First-principles data

crystal	symmetry	experimental value	functional	remark	result
VSTe	R-3m, rhombohedral	-	HSE06+D3(BJ)	without LO-TO splitting	highest phonon wavenumber at q = 0 (without LO–TO splitting) 374 cm-1
ordered Mg0.25Zn0.75O	P-43m, cubic	Mg0.25Zn0.75O (alloy, P63mc): band gap 3.83 eV (film, optical absorption)	SCAN	-	computed E_gap 1.76 eV